Calculated properties

## AgTaTe3 in Cmcm, No. 63
r2SCAN+rVV10 results
heat of formation: -0.25 eV/atom

## (1 0 0)-oriented ThPtAuGe2 surface in I4mm, No. 107
r2SCAN+rVV10 results
surface energy σ: 1.21 J m⁻²

## LiScHf2Ge2 in P-4m2, No. 115
PBE results
cell volume per atom: 18.5 Å³/atom

## (0 0 1)-oriented BaBiO2I surface in P4/nmm, No. 129
HSE06, with the vacuum from r2SCAN+rVV10 results
ionization potential from the HSE06 hybrid functional: 7.22 eV
electron affinity (EA) from the HSE06 hybrid functional: 5.12 eV

## (0 0 1)-oriented HgCdGeS4 surface in I-4, No. 82
r2SCAN+rVV10 results
semilocal IP: 6.12 eV
EA (semi-local DFT): 4.43 eV

## TiC/HfO2(1.2 nm)/SiO2(0.4 nm) MOS structure whose oxygen and contact planes respectively contain 3 C and 4 Ta
drift-diffusion with the PBEsol barrier (HSE06 oxide band edges) results
threshold gate voltage: 0.251 V
channel sheet density Ns: 10.7 10¹²/cm²

## BaHgO2 in R-3m, No. 166
r2SCAN+rVV10 results
cell volume per atom: 23.4 Å³/atom
measured: BaHgO2 (P6322): volume = 20.59 Å³/atom (diffraction)

## HfAs2 in Pnma
r²SCAN results
cell volume per atom: 18.8 Å³/atom

## CuGeS2 in C2/m, No. 12
r²SCAN results
calculated VBM–CBM gap: 0.00 eV

## −0.2% strained Cu/Ir/Ru(0001) at 190 °C
RPBE harmonic vibrations results
M-CO stretch of top-site CO: 408 cm-1
stretching frequency ν(C–O) for top-site CO: 2046 cm-1

## PdSn7F32 in P4/mmm, anion: F
optB86b-vdW results
ΔE_rxn for hydrolytic decomposition yielding HF: -1.06 eV per H₂O

## fourfold vacancy beside Mg in polar HfO2 at Δμ(O) = −3 eV
HSE06 results
first-electron thermal trap depth below the CBM: 1.93 eV
lattice relaxation energy for the first electron: 1.32 eV

## Ba–O in 20 nm of Ga20In16N36
VASP (PBE+U) results
Et − Ev: 0.5839 eV
electron capture barrier: 0.409 eV
base-10 logarithm of the internal quantum efficiency at 10 A·cm⁻²: 1.91 %

## hole in corundum-structured Al2O3 under strains of −1% and −1%
VASP (tuned hybrid, single points) results
polaron self-trapping energy: 0.712 eV
energy barrier for hopping: 0.282 eV
optical trap depth E_opt: 2.68 eV

## (0001)-oriented BaPdTeO6 surface in P312, No. 149
band alignment in G0W0 (on r2SCAN's bands) results
E_vac − E_VBM at the G0W0 level: 4.70 eV
depth of the G0W0 conduction band minimum below the vacuum level at the most stable surface: 1.10 eV

## CsCo3O6 in P-31m, No. 162
r2SCAN+U results
net magnetization: 0.00 Bohr magnetons per atom

## RhIr3 in Pm-3m
r²SCAN results
ρ: 20.05 g/cm3
E_compound − E_competing phases: 10 meV atom⁻¹
cohesive energy Ec: 6.71 eV/atom
DOS at EF: 0.95 per eV per atom

## Ba3Cd2Zn4O9 in Immm
HSE06 results
calculated VBM–CBM gap: 2.26 eV

## polycrystalline Al containing 0.3% Ca (grain size 46 nm, Σ5(310) boundaries)
PBE saddle and defect formation energies results
activation energy for self-diffusion in the solute-decorated grain boundary: 0.984 eV

## AlN: AlN with 3 N, 1 Sc and 1 Si added, and 2 Al removed, in charge state +1, structure 88b534
Our DFT code (PBEsol) results
energy relative to the starting structure: -0.10 eV

## inverse perovskite LiSrH3 in Pm-3m
r²SCAN results
heat of formation: -0.61 eV/atom

## BiCuTe2 in P3m1, No. 156
r2SCAN+rVV10 results
heat of formation: -0.15 eV/atom
measured: BiCuTe2 (phase not stated): formation enthalpy = -61.3 kJ/mol (298 K, EMF)

## PrNi2Bi2 in P4/nmm
r²SCAN results
remark: 4f moments left out
net magnetization: 0.00 Bohr magnetons per atom

## LaTaO2F4 in I4/m, No. 87
r2SCAN+rVV10 results
cell volume per atom: 14.2 Å³/atom